DFT results

The (02-1) surface of Gd4NiHf2O12 (space group P-1) (on: anion) was studied in r²SCAN, where its energy of adsorption Ead of H bound to an anion equals -2.46 eV. Within r2SCAN+rVV10, wurtzite-derived BeSiN2 is found to have a D_calc of 3.25 g/cc, a signed distance to the hull of all other phases (positive above) of -150 meV/atom and a cohesive energy of the solid of 6.03 eV atom⁻¹. As measured, it has a density of 3.24 g/cm³ (298 K, X-ray). Within r²SCAN, ordered CuAlTe0.5S1.5 (space group C2) is found to have a volume of 20.3 Å3/atom. Within r2SCAN+rVV10, the (100) surface plane of TaOI3 (space group P21/m) is found to have a surface energy of 0.12 J/m2. Within PBEsol, AlB2-type UB2 is found to have a shear modulus of elasticity of 230 GPa and an E of 514 GPa. As measured, it has a shear modulus of 145.5 GPa (polycrystal, resonant ultrasound) and a Young's modulus of 316.3 GPa (polycrystal, resonant ultrasound). Within the study of a defect (r2SCAN, against HSE06's band edges), H at an interstitial site in BaLaCuTe3 (barium lanthanum copper telluride) (space group Cmcm) is found to have a ΔHf of the defect at EF = E_VBM + Eg/2 in its most favorable growth limit of 1.74 eV and a formation energy of interstitial H⁺ with the Fermi level at the valence band maximum of 1.05 eV. Sr2Ca3SF8 (space group P-3m1) was studied in r²SCAN, where its D_calc equals 3.58 g/cc, its signed distance to the hull of all other phases (positive above) equals 30 meV/atom and its cohesive energy of the solid equals 5.36 eV atom⁻¹. Within r²SCAN, alpha-Sr2V2O7 (space group P-1) is found to have a calculated band gap Eg of 3.82 eV. In experiments on it, the band gap is 2.97 eV (powder, UV-visible absorption edge). Bi12HfO20 (bismuth hafnium oxide) (space group I23) was studied in r2SCAN+rVV10, where its D_calc equals 9.46 g/cc, its signed distance to the hull of all other phases (positive above) equals 26 meV/atom and its cohesive energy of the solid equals 4.40 eV atom⁻¹. monoclinic LaTaO4 was studied in HSE06, where its calculated minimum direct band gap equals 5.24 eV, its D_calc equals 7.79 g/cc and its signed distance to the hull of all other phases (positive above) equals -54 meV/atom. Zn2SiS4 (space group I-4) was studied in r²SCAN, where its D_calc equals 3.21 g/cc and its cohesive energy of the solid equals 3.56 eV atom⁻¹. Within HSE06, ZnBe3Te4 (zinc beryllium telluride) (space group P-43m) is found to have a calculated band gap Eg of 2.71 eV. Within HSE06, SrMg23O24 (strontium magnesium oxide) (space group Cmmm) is found to have a magnetic moment of 0.00 μ_B/atom. CdNi2O4 (space group I41/amd) was studied in HSE06 (remark: the magnetic order is undecided), where its magnetic moment equals 0.00 μ_B/atom. Within r2SCAN+rVV10, Ba4Ga6As12Te (space group I-43m) is found to have a shear modulus of elasticity of 29 GPa and an E of 73 GPa. Within r2SCAN+rVV10, the (010) surface plane of Cs2Cd3S4 (cesium cadmium sulfide) (space group Ccce) (remark: may be polar) is found to have a surface energy of 1.00 J/m2. Within HSE06+D3, InCl (space group Cmcm) is found to have an E_f of -0.89 eV atom⁻¹. Measurements on InCl (P213) find a formation enthalpy of -186.2 kJ/mol (298.15 K). Ti6Ta3Pb4C6Sb2 (space group C2/m) was studied in r²SCAN, where its volume equals 17.3 Å3/atom. Within RPBE, the (100) surface plane of cubic antiperovskite Ni3ZnN is found to have an energy of adsorption of COOH (GGA-RPBE) of -1.01 eV, an energy of adsorption of HCOO (GGA-RPBE) of -1.74 eV and a COOH adsorption energy minus HCOO adsorption energy using the RPBE functional of 0.73 eV. Within r2SCAN+rVV10, the (001) surface plane of LaSI (space group Pmmn) is found to have a surface energy of 0.09 J/m2. Hf6Ga3Ge6SiTe2 (space group I-4m2) was studied in r2SCAN+rVV10, where its magnetic moment equals 0.00 μ_B/atom. Within r²SCAN, Ti5HgPbB8 (titanium mercury lead boride) (space group P3m1) is found to have a volume of 11.3 Å3/atom. YNi2Si2 (yttrium nickel silicide) (space group I4/mmm) was studied in r²SCAN, where its shear modulus of elasticity equals 78 GPa and its E equals 199 GPa. Within r²SCAN, MnNi2Zn (space group Fm-3m) is found to have a maximum local magnetic moment of 3.63 μ_B, a volume magnetization μ0M of 1.22 T, a magnitude of the spin polarisation of the Fermi-level density of states of 26 % and a FM stabilisation energy against the most favourable competing order of 81 meV per magnetic atom.